{"formula": "Ba2ZnV2O8", "sg": "P21/c", "xc": "DFT-PBE", "lattice constant a [Å]": 8.069, "b-axis lattice constant [Å]": 16.352, "cell length c [Å]": 6.205}
{"formula": "alpha-Li3N", "xc": "DFT-PBEsol", "lattice constant a [Å]": 3.609, "cell length c [Å]": 3.848, "observed": "a = 3.665, c = 3.889 Å"}
{"formula": "CaMgSi", "sg": "Pnma", "xc": "DFT-r2SCAN", "lattice constant a [Å]": 7.469, "b-axis lattice constant [Å]": 4.422, "cell length c [Å]": 8.250, "observed": "a = 7.475, b = 4.427, c = 8.315 Å (296 K, diffraction, on the paper's own axes)"}
{"formula": "mullite-type PbAlO(BO3)", "xc": "revPBE+D3", "lattice constant a [Å]": 6.843, "b-axis lattice constant [Å]": 5.774, "cell length c [Å]": 8.200, "observed": "a = 6.921, b = 5.713, c = 8.021 Å (diffraction, on the paper's own axes)"}
{"formula": "Ta2NiS5", "sg": "Cmcm", "xc": "HSE06+D3", "lattice constant a [Å]": 3.376, "b-axis lattice constant [Å]": 11.721, "cell length c [Å]": 14.943, "observed": "a = 3.415, b = 12.146, c = 15.097 Å (orthorhombic, earlier experimental structure determination, on the paper's own axes)"}
{"formula": "HgF2", "sg": "Fm-3m", "xc": "rev-vdW-DF2", "lattice constant a [Å]": 5.592, "observed": "a = 5.537 Å"}
{"formula": "antifluorite Rb2S", "xc": "PBE+D3", "lattice constant a [Å]": 7.708, "observed": "a = 7.66 Å (CaF2 type)"}
{"formula": "BeBr2", "sg": "Ibam", "xc": "r2SCANh", "lattice constant a [Å]": 5.801, "b-axis lattice constant [Å]": 10.813, "cell length c [Å]": 5.554, "observed": "a = 5.569, b = 10.405, c = 5.543 Å (diffraction, on the paper's own axes)"}
{"formula": "RbPb2Br5", "sg": "I4/mcm", "xc": "B3LYP", "lattice constant a [Å]": 8.764, "cell length c [Å]": 15.687, "observed": "a = 8.43, c = 14.5 Å (K3_4)"}
{"formula": "ScCl3", "sg": "R-3", "xc": "DFT-HSE06", "lattice constant a [Å]": 6.459, "cell length c [Å]": 20.892, "observed": "a = 6.384, c = 17.78 Å (BiI3 type)"}
{"formula": "CsOs2O6", "sg": "Fd-3m", "xc": "DFT-r2SCAN", "lattice constant a [Å]": 10.155, "observed": "a = 10.149 Å (β-pyrochlore)"}
{"formula": "B1 LuN", "xc": "vdW-DF2", "lattice constant a [Å]": 4.855, "observed": "a = 4.76 Å (powder)"}
{"formula": "EuMnO3", "sg": "Pnma", "xc": "r2SCAN+rVV10", "lattice constant a [Å]": 5.397, "b-axis lattice constant [Å]": 7.657, "cell length c [Å]": 5.388, "observed": "a = 5.866, b = 7.448, c = 5.34 Å (diffraction, on the paper's own axes)"}
{"formula": "Hf2SnC MAX phase", "xc": "LAK", "lattice constant a [Å]": 3.367, "cell length c [Å]": 14.523, "observed": "a = 3.32, c = 14.38 Å (MAX phase)"}
{"formula": "GdIn3", "sg": "Pm-3m", "xc": "BLYP", "lattice constant a [Å]": 4.799, "observed": "a = 4.607 Å (single crystal, 295 K, X-ray diffraction)"}
{"formula": "Ba4Ge3S9Cl2", "sg": "P63", "xc": "AM05", "lattice constant a [Å]": 9.868, "cell length c [Å]": 12.110, "observed": "a = 9.82, c = 12.054 Å (293 K, diffraction)"}
{"formula": "orthorhombic AgNbO3", "sg": "Pbcm", "xc": "B3LYP", "lattice constant a [Å]": 5.662, "b-axis lattice constant [Å]": 5.733, "cell length c [Å]": 15.668, "observed": "a = 5.546, b = 5.603, c = 15.636 Å (292 K, diffraction, on the paper's own axes)"}
{"formula": "ZrPt", "sg": "Cmcm", "xc": "vdW-DF-cx", "lattice constant a [Å]": 3.404, "b-axis lattice constant [Å]": 10.316, "cell length c [Å]": 4.278}
{"formula": "zinc-blende CdS", "sg": "F-43m", "xc": "BEEF-vdW", "lattice constant a [Å]": 5.967, "observed": "a = 5.83 Å (cF8)"}
{"formula": "ZnMoO4", "sg": "P-1", "xc": "DFT-PBE", "lattice constant a [Å]": 7.065, "b-axis lattice constant [Å]": 8.497, "cell length c [Å]": 10.004, "interaxial angle alpha [°]": 99.02, "beta [°]": 106.27, "interaxial angle gamma [°]": 102.16}
{"formula": "AgCd2GaS4", "sg": "Pmn21", "xc": "optB86b-vdW", "lattice constant a [Å]": 8.157, "b-axis lattice constant [Å]": 6.925, "cell length c [Å]": 6.639, "observed": "a = 8.139, b = 6.939, c = 6.601 Å (on the paper's own axes)"}
{"formula": "C15 YIr2", "xc": "r2SCANh", "lattice constant a [Å]": 7.521, "observed": "a = 7.526 Å (MgCu2 type (C15))"}
{"formula": "face-centered cubic Pt", "xc": "optB88-vdW", "lattice constant a [Å]": 3.978, "observed": "a = 3.92 Å (fcc)"}
{"formula": "bcc W", "xc": "HSE06+D3", "lattice constant a [Å]": 3.130, "observed": "a = 3.165 Å (α, bcc, 298 K)"}
{"formula": "jadarite NaLiHSiB3O8", "xc": "optB88-vdW", "lattice constant a [Å]": 6.753, "b-axis lattice constant [Å]": 13.845, "cell length c [Å]": 7.675, "beta [°]": 124.05}
{"formula": "K3Mo10O30", "sg": "C2/m", "xc": "BEEF-vdW", "lattice constant a [Å]": 19.169, "b-axis lattice constant [Å]": 7.586, "cell length c [Å]": 10.331, "beta [°]": 120.04}
{"formula": "AgBiP2Se6", "sg": "R-3", "xc": "r2SCAN0", "lattice constant a [Å]": 6.693, "cell length c [Å]": 42.010, "observed": "a = 6.644, c = 39.636 Å (powder X-ray diffraction)"}
{"formula": "Ru2VSi", "sg": "Fm-3m", "xc": "DFT-PBE", "lattice constant a [Å]": 5.932}
{"formula": "spinel CdCr2O4", "sg": "Fd-3m", "xc": "SCAN", "lattice constant a [Å]": 8.592, "observed": "a = 8.61 Å (cF56)"}
{"formula": "ZrGeO4", "sg": "I41/a", "xc": "optB88-vdW", "lattice constant a [Å]": 4.904, "cell length c [Å]": 10.653, "observed": "a = 4.866, c = 10.55 Å"}
{"formula": "phenacite-type Ge3N4", "xc": "MS2", "lattice constant a [Å]": 8.051, "cell length c [Å]": 3.085, "observed": "a = 8.032 Å (powder diffraction)"}
{"formula": "rock-salt CsH", "sg": "Fm-3m", "xc": "vdW-DF3-opt2", "lattice constant a [Å]": 6.278, "observed": "a = 6.389 Å (rock-salt)"}